Computed values

RuAl (CsCl structure) Σ3 (111)[1-10] STGB containing Co substituted for Al, 1.62 solute atoms/nm² / PBEsol + Landauer transport (remark: the same calculation in r2SCAN missed its lab check on pure metals' clean boundaries; what a magnetic solute adds depends strongly on the functional; may not be converged) / solute-induced increase in specific grain boundary resistance: 0.27 fΩ m² / specific resistance (resistance × area): 1.76 fΩ m² / mean electron reflectivity: 70.9 % / areal Landauer conductance: 0.4021 ×10¹⁵ S/m²
polar Pca2₁ ZrO2 containing Mg on 6.25% of cation sites together with compensating O-site vacancies on 3.12% of O sites, film orientation (111), 0% biaxial strain, Zr30Mg2O62 simulation cell, one quasi-random structure / r2SCAN+rVV10 / average Bader charge of Mg: 1.77 e / average Bader charge of Zr: 2.68 e / average Bader charge of O: -1.36 e
NbCl5 (C2/m) / rev-vdW-DF2 (remark: has imaginary modes) / V/N: 26.6 A^3/atom [experimental value: volume = 26.79 Å³/atom (diffraction)]
aqueous half-reaction [Cu(NH2OH)(H2O)5]²⁺ + e⁻ ⇌ [Cu(NH2OH)(H2O)3]⁺ + 2 H2O, ligand, in any protonation state: hydroxylamine / LC-ωPBE-D3(BJ)/SMD//B3LYP-D4 with no outer waters and a literature proton hydration energy (remark: the same calculation in ωB97M-V/SMD missed its lab check; the method's mean absolute error on like measurements is 0.44 V) / E° vs SHE: 0.76 V
zinc-blende aluminium antimonide, In-on-Al substitution (InAl), BTE-RTA at 300 K, neutral defect density of 1e20 cm^-3 / HSE06 (partly with r2SCAN force constants) + T-matrix and Boltzmann transport (remark: the same calculation in r2SCAN missed its lab check) / frequency below which phonons contribute 50% of κL: 2.0 THz / phonon mean free path at 50% cumulative thermal conductivity: 220 nm
thermal atomic layer deposition of Ru on Ru(0001) using Ru(CH2CHCHCH2)(CO)3, HI and H2, pulsed in that order, doses: 10 Pa for 2 s then 100 Pa for 10 s then 100 Pa for 10 s, with 5 s purges / a mean-field microkinetic model on RPBE//rev-vdW-DF2 (worse than guessing on published processes) (remark: this model missed its lab check; the precursor already loosens a ligand as it lands; the model has no sink for the precursor's carbon, so any that stays limits growth; self-limited growth, with solid C favoured) / net Ru loading per cycle at T = 300 °C: 2.3 atoms/nm² / net Ru loading per cycle at T = 400 °C: 3.2 atoms/nm²
NH2/Ir(211), surface cell area 1.09 nm² / rev-vdW-DF2 / work function at an adsorbate density of 0.9 nm⁻²: 4.97 eV / average Bader charge per adsorbate at a coverage of 0.9 nm⁻²: -0.22 e / work function at an adsorbate density of 3.7 nm⁻²: 3.51 eV / average Bader charge per adsorbate at a coverage of 3.7 nm⁻²: -0.26 e / work function at an adsorbate density of 5.5 nm⁻²: 2.81 eV / average Bader charge per adsorbate at a coverage of 5.5 nm⁻²: -0.28 e
rutile-structured TiO2, (100) film at 0% biaxial strain, space group P42/mnm, the ideal rutile cell's axes / DFT (LDA) (remark: not checked against measurements) / a: 4.551 Å / unit cell parameter b: 4.552 Å / lattice parameter c: 2.919 Å / V/Z: 30.24 Å³
wurtzite AlN (P63mc), N on Al's site, net spin 2 μB at charge -2 and 1 μB at charge -3, in a metastable form at charge -3 / HISS (remark: this method missed its lab check) / (-2/-3) thermodynamic transition level above the valence band edge: 4.62 eV / (-2/-3) thermodynamic transition level below the conduction band edge: 2.00 eV
glassy InGaZnO4, H atom (of a hydroxyl; nearest O at 0.972 and 1.91 Å; its O has Zn at 1.94 Å (which has 4 O), In at 2.09 Å (5 O)) at interstitial H (charge +1; as a hydroxyl; nearest metals In at 2.6 Å, Ga at 2.7 Å, Zn at 2.7 Å, Zn at 2.8 Å and Ga at 3.0 Å) / LAK on r2SCAN geometries (remark: such values missed their lab check, which had only other elements; a learned potential made the glass) / ²H C_Q: 0.270 MHz / asymmetry parameter of the nuclear quadrupole interaction: 0.04
metathesis reaction MoO2Cl2 + AlH(CH3)2 → MoH(O)2Cl + Al(CH3)2Cl in the gas phase / transition-state theory with Eckart tunneling on ωB97M-V//ωB97X-D3(BJ) (remark: not checked against measurements; in ωB97M-V at 300 °C it's limited by collisions, so only an upper bound; overstated, as the saddle lies below the reactants) / log10(k∞/cm³ molecule⁻¹ s⁻¹) at 100 °C: -9.5 / log10(k∞/cm³ molecule⁻¹ s⁻¹) at 200 °C: -9.4 / log10(k∞/cm³ molecule⁻¹ s⁻¹) at 300 °C: -9.4 / log10(k∞/cm³ molecule⁻¹ s⁻¹) at 400 °C: -9.4
clean Rh(111) surface, Cl atom (bonded to S; one of 2 alike) of intact adsorbed SOCl2, adsorbed at an areal density of 1.01/nm² / PBEsol ΔSCF on r2SCAN+rVV10 geometries (remark: at best metastable, as a reacted form is lower) / binding energy of the Cl 2p3/2 photoemission line (zero at the Fermi level, calibrated using one measured line): 197.61 eV